First-principles data

ZnSnSeTe (No. 160)
functional: LDA
remark: doubtful: it includes the strain energy of another functional's geometry
enthalpy of formation: -0.25 eV/atom

La4Pb2O (I4/mmm)
functional: vdW-DF
remark: doubtful: it includes the strain energy of another functional's geometry
enthalpy of formation: -1.22 eV/atom

Ga8P7Sb (I-42m), +1.6% biaxial strain in the (001) plane
functional: HSE06
a-axis lattice constant: 5.629 Å
unit cell dimension c: 21.84 Å
mass density: 4.302 g/cc
average nearest-neighbor distance ⟨dNN⟩: 2.396 Å
minimum distance from Sb to its nearest neighbors: 2.576 Å
longest Sb bond length in the first coordination shell: 2.576 Å

Ir5CuAl4 (P4/mmm), -0.5% biaxial strain in the (001) plane
functional: r2SCAN
a-axis lattice constant: 2.972 Å
unit cell dimension c: 15.00 Å
mass density: 14.20 g/cc
average nearest-neighbor distance ⟨dNN⟩: 2.552 Å
minimum distance from Cu to its nearest neighbors: 2.601 Å
longest Cu bond length in the first coordination shell: 2.972 Å

MoTa2Te6 (No. 12)
functional: r2SCAN+rVV10
theoretical VBM–CBM gap: 0.00 eV

CuZn7O8 (No. 123)
functional: r2SCAN+rVV10
net magnetic moment μ: 0.06 μB per atom

BaCu2SnS4 (I222), at 4 GPa
functional: PBEsol
average volume per atom: 21.0 Å³ per atom

In2Sr2O2S3 (No. 12)
functional: MACE-MPA-0 (machine-learned potential)
enthalpy of formation: -1.65 eV/atom

ordered Zr0.5Ti1.5CoGe (No. 6)
functional: r2SCAN+rVV10
enthalpy of formation: -0.51 eV/atom

Cu3Pt2Ni (No. 47)
functional: OFR2
density of states within about 0.2 eV of the Fermi energy: 0.752 states/eV per atom
spin polarization ratio near the Fermi energy: -37.33 %
largest single-site spin moment (m_max): 0.730 Bohr magnetons

Mg3PN3 (P63/mmc), at 3 GPa
functional: PBEsol+D3(BJ)
average volume per atom: 12.3 Å³ per atom

Rh8HfIn3 (No. 156)
functional: r2SCAN
mass density: 11.46 g/cc
average nearest-neighbor distance ⟨dNN⟩: 2.696 Å
a-axis lattice constant: 5.196 Å
unit cell dimension c: 8.342 Å
average distance from the In site to its 16 nearest neighbors: 3.062 Å

SiS2 (No. 164), same cell size and shape as SiSe2
functional: rev-vdW-DF2
theoretical VBM–CBM gap: 1.01 eV

C4H6O2 (No. 14), pressurized to 1.5 GPa
functional: r2SCAN+D4
average volume per atom: 7.7 Å³ per atom
measured: C4H6O2 (P21/c) at ambient pressure: volume = 8.96 Å³/atom (180 K, diffraction)

Mn2PdNiSb2 (R3m)
functional: PBEsol
density of states within about 0.2 eV of the Fermi energy: 0.262 states/eV per atom
spin polarization ratio near the Fermi energy: 81.60 %
largest single-site spin moment (m_max): 3.762 Bohr magnetons

Ge8H24N6NiO4 (No. 2)
functional: MN15-L
largest single-site spin moment (m_max): 1.682 Bohr magnetons

C5H5ClIN (No. 11)
functional: rVV10
average volume per atom: 13.9 Å³ per atom
measured: volume = 14.63 Å³/atom (295 K, diffraction)

PbCu2SrSb2 (No. 164)
functional: r2SCAN+SOC
enthalpy of formation: -0.36 eV/atom

LaTeSe2O (No. 129)
functional: r2SCAN
average volume per atom: 23.9 Å³ per atom

Mo8Ni (No. 139)
functional: PET-OMat-S (machine-learned potential)
Hill-averaged shear modulus GH: 62.31 GPa
Young's modulus E in the Hill approximation: 171.7 GPa
C11: 316.4 GPa
C12: 196.7 GPa
C13: 178.7 GPa
C33: 360.4 GPa

ordered VReSe2.5Te1.5 (No. 156)
functional: rev-vdW-DF2
remark: doubtful
net magnetic moment μ: 0.13 μB per atom

MgAl2O4 spinel (Fd-3m)
functional: PBEsol
theoretical minimum vertical band gap: 5.230 eV

Sc6TeO12 (No. 148)
functional: G0W0+BSE
lowest direct exciton binding energy: 0.763 eV
reflectivity R(λ = 589 nm): 12.79 %
refractive index at a wavelength of 589 nm: 2.113

PtMnSrAs2 (No. 22)
functional: PBEsol
average volume per atom: 19.8 Å³ per atom

NbCdO3 (No. 148)
functional: MACE-MPA-0 (machine-learned potential)
minimum optical phonon frequency ω_min at the Γ point (imaginary modes negative): 57.53 cm⁻¹

SnTi3 (No. 221), shear strain of +1.12% between the [110] and [001] directions
functional: r2SCAN
remark: doubtful
Fermi-surface average of vF: 1.894 10⁵ m/s

MnPd8 (I4/mmm), spins alternating (110) planes
functional: HSE12s
remark: doubtful: it includes the strain energy of another functional's geometry
total energy relative to the ferromagnetically initialized calculation: 219.5 meV per Mn atom

Ga3InBP5 (No. 160)
functional: MACE-MPA-0 (machine-learned potential)
Hill-averaged shear modulus GH: 36.03 GPa
Young's modulus E in the Hill approximation: 93.37 GPa
C11: 120.9 GPa
C12: 52.05 GPa
C13: 45.06 GPa
C33: 163.8 GPa

TiW3Zr2C6 (No. 99), same cell size and shape as Ta2W3TiC6
functional: SG4
density of states within about 0.4 eV of the Fermi energy: 0.350 states/eV per atom

SnCo4Nb8Sb3 (No. 8)
functional: r2SCAN
density of states within about 0.4 eV of the Fermi energy: 0.709 states/eV per atom

SnCl2F (No. 139), pressurized to 4 GPa
functional: HSE06
remark: doubtful
hole effective mass mh* harmonically averaged over directions: 0.433 m₀

CrNb2Ta3C6 (No. 156), under uniaxial strain of -3% in the [1-100] direction
functional: MS-PBEl
net magnetic moment μ: 0.17 μB per atom